First-principles data

formula  space group  system  theory  remark  result  measured
BaSrCeHfO6  P-1  -  r2SCAN  -  D_calc 6.91 g/cm³; E_hull (compound itself excluded from the hull) 40 meV per atom; energy of cohesion 6.63 eV atom⁻¹  -
InBiS3  P21/m, #11  -  GW (G0W0 from HSE06)  -  calculated VBM–CBM gap 1.94 eV  InBiS3 (Pnma): band gap = 1.3 eV (film, 500 nm, optical absorption)
Cu6SrAs4  I4/mmm, #139  (105) surface  r2SCAN  -  work function φ 4.47 eV  -
Ti5Si4  P41212, #92  (302) surface  r2SCAN  -  work function φ 4.36 eV  -
W2SrO6  C2/m, #12  -  r2SCAN  -  modulus of elasticity in shear 50 GPa; modulus of elasticity in tension 131 GPa  -
Cd3Ga2Se6  R3  -  HSE06  -  calculated VBM–CBM gap 1.86 eV  -
Sr2YCu2GaO7  Ima2  -  r2SCAN  -  total magnetic moment per atom 0.00 μB per atom  -
Tl3OCl  P63/mmc, #194  (10-11) surface  r2SCAN+rVV10  -  surface energy 0.31 J m⁻²  -
CrV8  I4/mmm, #139  -  r2SCAN  -  total magnetic moment per atom 0.00 μB per atom  -
TiHoSi  P4/nmm, #129  -  r2SCAN+DMFT at 600 K with a fixed double counting, paramagnetic  4f levels left out; 4f moments left out  calculated paramagnetic-phase band gap from dynamical mean-field theory 0.0 eV; DFT+DMFT mass enhancement factor 1.19; equal-time local moment from DMFT 1.623 μ_B; long-time local moment from DMFT 0.27 μ_B  -
Th6Mn23-type Co23Hf6  -  -  r2SCAN+DMFT at 600 K with a fixed double counting  -  share of the density of states projected onto magnetic ions at the poorer gap edge in dynamical mean-field theory (0 if there is no gap or a wide band sets it) 0.00 %; DMFT average long-lived local moment per Co atom 0.41 μ_B  -
NaSrBr3  R-3  -  r2SCAN+rVV10  -  D_calc 3.50 g/cm³; E_hull (compound itself excluded from the hull) 45 meV per atom; energy of cohesion 3.63 eV atom⁻¹  -
In2MoO10Te2  P21/c, #14  -  r2SCAN  -  compression modulus 45 GPa  -
distrontium iridium tetroxide  I4/mmm, #139  -  r2SCAN  the magnetic order is undecided  total magnetic moment per atom 0.13 μB per atom  Sr2IrO4 (I41/acd): saturation moment per atom = 0.0071 μB (polycrystal, 5 K, weak ferromagnet, moment at 70 kOe, vibrating sample magnetometer)
CoRb3I5  Pnma, #62  -  r2SCAN+U+rVV10  -  atomic volume 42.1 Å³/atom  -
CaSbO2I  Cmcm, #63  -  r2SCANh  -  calculated direct gap E_g^dir 4.13 eV; D_calc 5.20 g/cm³; E_hull (compound itself excluded from the hull) -25 meV per atom  -